ordered Sr₀.₈Ca₀.₂S (No. 139)
functional: evGW@r2SCAN
calculated smallest direct gap: 4.524 eV

Ga2AlN2P (Imm2), +1.5% biaxial strain in the (100) plane, other dimensions held
functional: DFT-HSE06
calculated smallest direct gap: 0.973 eV
energy relative to the unstrained cell: 6.973 meV/atom
mean in-plane stress, positive in tension: 5.363 GPa

ordered In₀.₇₅Ga₀.₂₅Se₀.₂₅S₀.₇₅ (No. 6), biaxial ε_∥ = -3%, (001) plane
functional: HISS+SOC
calculated smallest direct gap: 2.997 eV

BCl₂KO₃Zn₂ (No. 155), +1.5% (0001) biaxial strain, out-of-plane dimension fixed
functional: MGGAC
calculated smallest direct gap: 5.112 eV

S (No. 67)
functional: HSE06+D3
calculated smallest direct gap: 2.011 eV

InS₆Sb₂Sc (No. 160), biaxial ε_∥ = +1.5%, (0001) plane
functional: PBE0
calculated smallest direct gap: 1.770 eV

GaNbO₄ (No. 216), lattice parameters set to AlNbO₄ values
functional: r2SCANh
calculated smallest direct gap: 6.525 eV

As₄Ca₃Cd₂Cu₂ (No. 164), -2.25% (11-20) biaxial strain, out-of-plane dimension fixed
functional: HISS
calculated smallest direct gap: 1.445 eV
energy relative to the unstrained cell: 10.43 meV/atom
mean in-plane stress, positive in tension: -3.592 GPa

Mg₅O₆Zn (No. 10)
functional: DFT-HSE06
calculated smallest direct gap: 5.699 eV

W4S5Se3 (P3m1), at 1.5 GPa
functional: MS2
calculated smallest direct gap: 0.759 eV

CsTl2BiF6 (R3)
functional: r2SCAN+rVV10
calculated smallest direct gap: 4.745 eV

ferroelectric LiNbO₃, +2% (0001) biaxial strain, out-of-plane dimension fixed
functional: DFT-HSE06
calculated smallest direct gap: 5.023 eV
experiment: unstrained LiNbO3 (R3c): smallest direct gap = 3.8 eV (single crystal, optical absorption)

ordered NaGaSe₀.₅Te₁.₅ (No. 5)
functional: DFT-HSE06
calculated smallest direct gap: 2.443 eV

HfPt₂Se₅Te (No. 8)
functional: SCAN+rVV10
calculated smallest direct gap: 0.776 eV

BrPZn₂ (No. 115)
functional: DFT-HSE06
calculated smallest direct gap: 2.877 eV

Ba2WO5 (Pnma), +3% uniaxial strain along [001]
functional: DSH
calculated smallest direct gap: 5.554 eV
experiment: unstrained Ba2WO5 (Pnma): band gap = 3.9 eV (powder, UV-vis diffuse reflectance)

AlNbO₆Sr₂ (No. 225), uniaxial [110] strain of +1.6%
functional: r2SCAN+D3(BJ)-ATM
calculated smallest direct gap: 3.433 eV

ordered Mg₀.₅Zn₀.₅Te (No. 115), -2.25% (001) biaxial strain, out-of-plane dimension fixed
functional: DD-RSH-CAM
calculated smallest direct gap: 3.205 eV

Ba3TiZr2O9 (P-3m1)
functional: optB86b-vdW+U
calculated smallest direct gap: 3.103 eV

NaPSe₂ (No. 160)
functional: M06-SX
calculated smallest direct gap: 1.662 eV

MgN₂Si (No. 122), pressurized to 15 GPa
functional: mBEEF
calculated smallest direct gap: 4.493 eV
experiment: MgN2Si (Pna21): smallest direct gap = 6.35 eV (film, optical transmittance)

ordered MgS₀.₂Se₀.₈ (No. 71), uniaxial [010] strain of +3.6%
functional: B1WC
calculated smallest direct gap: 2.961 eV

Al₂GaN₃ (No. 119)
functional: DFT-HSE06
calculated smallest direct gap: 4.575 eV
experiment: Al2GaN3 (alloy, P63mc): band gap = 4.87 eV (film, optical transmittance and reflectance)

Ag₃TaTe₄ (No. 215)
functional: DFT-HSE06
calculated smallest direct gap: 2.335 eV